Simulation summary

BaTiO3 [Amm2]; SevenNet-l3i5 (machine-learned potential) (remark: without LO-TO splitting); top zone-centre optical mode: 553 cm⁻¹ [observed: highest zone-centre phonon = 532 cm⁻¹ (Raman scattering)]
GeO₄Si [Cmmm], +2.4% uniaxial strain along [100]; DFT-r2SCAN (remark: without LO-TO splitting); top zone-centre optical mode: 888 cm⁻¹
rutile (O₂Ti), +1% uniaxial strain along [001]; DFT-PBE (remark: without LO-TO splitting); top zone-centre optical mode: 768 cm⁻¹ [observed: unstrained O2Ti (P42/mnm): highest zone-centre phonon = 828 cm⁻¹ (300 K, polarised Raman)]
wurtzite GaAs [P63mc]; PET-OMAD-S+D3(BJ) (machine-learned potential) (remark: without LO-TO splitting); top zone-centre optical mode: 266 cm⁻¹ [observed: GaAs (P63mc): highest zone-centre phonon = 267 cm⁻¹ (nanostructure, Raman scattering at room temperature)]
AsPSe₃ [C2/m]; PET-OMAD-S+D3(BJ) (machine-learned potential) (remark: without LO-TO splitting); top zone-centre optical mode: 345 cm⁻¹
ScBSF4 [F-43m]; SevenNet-0 (machine-learned potential) (remark: without LO-TO splitting); top zone-centre optical mode: 1016 cm⁻¹
Cu2WS4, sheet, +4% uniaxial strain in its plane, at right angles to a shortest lattice vector; PET-OMat-S (machine-learned potential) (remark: without LO-TO splitting); top zone-centre optical mode: 441 cm⁻¹
Al₃Co [P4/mmm], +2.4% biaxial strain in the (001) plane; DFT-r2SCAN (remark: without LO-TO splitting); top zone-centre optical mode: 321 cm⁻¹
O₃PbTi [Amm2], +1.5% biaxial strain in the (001) plane, other dimensions held; DFT-PBE (remark: without LO-TO splitting); top zone-centre optical mode: 587 cm⁻¹ [observed: unstrained O3PbTi (tetragonal, P4mm): highest zone-centre phonon = 794 cm⁻¹ (single crystal, A1(LO3) mode, Raman)]
CaSe₆Sn₂Sr [Imm2]; PET-MAD-S 1.6 (machine-learned potential) (remark: without LO-TO splitting); top zone-centre optical mode: 212 cm⁻¹
graphite (C) [P6₃/mmc], +1% biaxial strain in the (0001) plane, other dimensions held; optB88-vdW (remark: without LO-TO splitting); top zone-centre optical mode: 1518 cm⁻¹ [observed: unstrained C (hexagonal graphite, P63/mmc): highest zone-centre phonon = 1588 cm⁻¹ (298 K, E1u mode, infrared-active, infrared reflectance)]
Ge₉Si [I4̄m2]; PBE+D3 (remark: without LO-TO splitting); top zone-centre optical mode: 376 cm⁻¹
TiAg [P4/nmm]; DFT (LDA) (remark: without LO-TO splitting); top zone-centre optical mode: 297 cm⁻¹
BCd₂LaRu₂ [P4/mmm]; PET-MAD-S 1.6 (machine-learned potential) (remark: without LO-TO splitting); top zone-centre optical mode: 419 cm⁻¹
rhombohedral LaAlO3 [R-3c]; DFT-PBEsol (remark: without LO-TO splitting); top zone-centre optical mode: 752 cm⁻¹
C₂Hf₂NNb [I4mm]; PET-MAD-S 1.6 (machine-learned potential) (remark: without LO-TO splitting); top zone-centre optical mode: 635 cm⁻¹
In2AsP [P-4m2]; DFT-PBE (remark: without LO-TO splitting); top zone-centre optical mode: 278 cm⁻¹
2H-AlP; DFT-r2SCAN (remark: without LO-TO splitting); top zone-centre optical mode: 439 cm⁻¹
zincblende GeSi, +1.6% biaxial strain in the (110) plane, other dimensions held; PET-MAD-S 1.6 (machine-learned potential) (remark: without LO-TO splitting); top zone-centre optical mode: 400 cm⁻¹ [observed: Si0.5Ge0.5 (diamond-type random alloy, Fd-3m): highest zone-centre phonon = 490 cm⁻¹ (film, 300 K, Raman scattering)]
LaN₃Sc₂ [P3̄m1]; PET-OMAD-S (machine-learned potential) (remark: without LO-TO splitting); top zone-centre optical mode: 591 cm⁻¹
frohbergite (FeTe₂), -2% uniaxial strain along [010]; DFT-PBE (remark: without LO-TO splitting); top zone-centre optical mode: 272 cm⁻¹
Ba₆O₂PtSn [P4/mmm]; SevenNet-0 (machine-learned potential) (remark: without LO-TO splitting); top zone-centre optical mode: 280 cm⁻¹
AlCdInO₄ [R3m]; DFT-PBE (remark: without LO-TO splitting); top zone-centre optical mode: 649 cm⁻¹
InAlPSb [Pmm2]; PET-OMAD-S+D3(BJ) (machine-learned potential) (remark: without LO-TO splitting); top zone-centre optical mode: 396 cm⁻¹
GeSi₃ [P4̄m2], -4.5% biaxial strain in the (001) plane, other dimensions held; Tersoff (force field) (remark: without LO-TO splitting); top zone-centre optical mode: 585 cm⁻¹ [observed: Si0.75Ge0.25 (diamond-type random alloy, Fd-3m): highest zone-centre phonon = 502 cm⁻¹ (film, 300 K, Raman scattering)]
Pb₆SeTe₅ [C2/m]; GFN1-xTB (tight binding) (remark: without LO-TO splitting); top zone-centre optical mode: 175 cm⁻¹
cubic MgO₂, -0.5% biaxial strain in the (110) plane; DFT (LDA) (remark: without LO-TO splitting); top zone-centre optical mode: 932 cm⁻¹
Ca₃H₇Re [P6₃/mmc]; PET-OMat-S (machine-learned potential) (remark: without LO-TO splitting); top zone-centre optical mode: 1717 cm⁻¹
Al₂BInP₄ [P3m1], +1.5% uniaxial strain along [0001]; PBEsol+D3(BJ) (remark: without LO-TO splitting); top zone-centre optical mode: 679 cm⁻¹
O₈PbSn₃ [Cmmm]; MACE-MPA-0 (machine-learned potential) (remark: without LO-TO splitting); top zone-centre optical mode: 671 cm⁻¹
BiGeSbTe₄, isolated sheet; PET-OMAD-S (machine-learned potential) (remark: without LO-TO splitting); top zone-centre optical mode: 176 cm⁻¹
Mg₃P₂ [Pn3̄m], -0.75% biaxial strain in the (111) plane; SevenNet-0 (machine-learned potential) (remark: without LO-TO splitting); top zone-centre optical mode: 326 cm⁻¹